{"formula": "Ga₂SnS₅", "sg": "Imm2", "xc": "r2SCAN", "volume [A^3/atom]": 24.0}
{"formula": "GaAl", "sg": "P4/mmm", "xc": "r2SCAN", "volume [A^3/atom]": 16.5}
{"formula": "HfGe2O6", "sg": "R3", "xc": "r2SCAN+rVV10", "volume [A^3/atom]": 11.1}
{"formula": "PbAlF₅", "sg": "P2₁/m", "xc": "r2SCAN", "volume [A^3/atom]": 12.9}
{"formula": "WGa₄", "sg": "Im3̄m", "xc": "r2SCAN", "volume [A^3/atom]": 20.0}
{"formula": "α-BaAlF₅", "xc": "r2SCAN", "volume [A^3/atom]": 13.4, "lab value": "volume 13.55 Å³/atom (diffraction)"}
{"formula": "Th2Al", "sg": "I4/mcm", "xc": "r2SCAN+rVV10", "volume [A^3/atom]": 27.9}
{"formula": "Cs2SnH2F4", "sg": "C2/m", "xc": "r2SCAN+rVV10", "volume [A^3/atom]": 18.9}
{"formula": "ScIrHCl", "sg": "Cmcm", "xc": "r2SCAN+rVV10", "volume [A^3/atom]": 18.7}
{"formula": "Ca₂Ga₂O₅", "sg": "Ima2", "xc": "r2SCAN", "volume [A^3/atom]": 12.1}
{"formula": "BiSeI", "sg": "Pmmn", "xc": "r2SCAN+rVV10", "volume [A^3/atom]": 35.9, "lab value": "BiSeI (Pnma): volume 32.34 Å³/atom (293 K, diffraction)"}
{"formula": "Ba2YAsO6", "sg": "Fm-3m", "xc": "r2SCAN", "volume [A^3/atom]": 13.8}
{"formula": "PdAgZn₂", "sg": "Fm3̄m", "xc": "r2SCAN", "volume [A^3/atom]": 14.7}
{"formula": "CsCd4As2I3", "sg": "P-4m2", "xc": "r2SCAN", "volume [A^3/atom]": 36.5}
{"formula": "NaAlBr₄", "sg": "I4̄2m", "xc": "r2SCAN+rVV10", "volume [A^3/atom]": 31.9}
{"formula": "Hf2Nb2C3", "sg": "R-3m", "xc": "r2SCAN", "volume [A^3/atom]": 13.2}